Q: What does PBEsol give for InGaAlN3 (Imm2)?
A: The polycrystalline longitudinal sound velocity is 7.081 km/s, the v_t (polycrystal) is 3.864 km/s and the Θ_D (elastic) is 555.9 K.

Q: What does PBE give for CdPtF6 (R-3, #148)?
A: The volume per atom is 14 A^3/atom.
Experimentally, it has a volume of 13.82 Å³/atom (diffraction).

Task: estimate the HSE06@PBE result for PbGeC2 (P-4m2, #115) (uniaxial [110] strain of -1%).
Answer: calculated direct gap E_g,dir 1.122 eV

Task: estimate the PET-OMAD-S (machine-learned potential) result for h-TiAl2 (uniaxial [010] strain of -1%).
Answer: volume per atom 15 A^3/atom
In experiments on unstrained TiAl2 (Cmmm), the volume is 16.09 Å³/atom (diffraction).

Q: What does r2SCAN give for ordered Cd0.25Zn0.75O (Amm2, #38)?
A: The hole effective mass (harmonic mean over directions) is 0.398 m_0.

Task: estimate the r2SCAN result for Ta3VO10 (Amm2, #38) (+4.5% [001]/[100] shear strain).
Answer: calculated direct gap E_g,dir 2.367 eV

Q: What does r2SCAN give for alpha-manganese monotelluride (P63/mmc, #194) (uniaxial [0001] strain of -4.5%)?
A: The magnetic moment is 0.0 μB per atom.

Task: estimate the PBEsol result for NbCu (P-6m2, #187).
Answer: enthalpy of formation 0.2 eV per atom

Task: estimate the PBEsol result for ScTaB4 (Pmmm, #47) ((001) in-plane biaxial strain of -1%).
Answer: mean density of states in a window of roughly ±0.2 eV centred on E_F 0.114 states/eV per atom

Task: estimate the Stillinger-Weber (force field) result for Cd7S2Se5 (R3m).
Answer: volume per atom 27 A^3/atom

Q: What does LDA (VWN) give for Cs2AgGaCl6 (Fm-3m, #225)?
A: The calculated bandgap is 0.6 eV.

Q: What does PBEsol give for Cu2SeSO8 (Amm2, #38) ((001) in-plane biaxial strain of -1%)?
A: The volume per atom is 11 A^3/atom.

Task: estimate the LDA result for Pd2NiPtGe4 (Pm, #6).
Answer: volume per atom 15 A^3/atom

Task: estimate the PBEsol result for a sheet of LiInCl4.
Answer: E_vac − E_VBM 8.0 eV

Q: What does RPBE give for HfTaTi2Si4 (Pmm2, #25)?
A: The mean density of states in a window of roughly ±0.2 eV centred on E_F is 0.571 states/eV per atom.

Task: estimate the Stillinger-Weber (force field) result for ordered Cd0.75Hg0.25S (P3m1, #156) (uniaxial [11-20] strain of -1%).
Answer: volume per atom 25 A^3/atom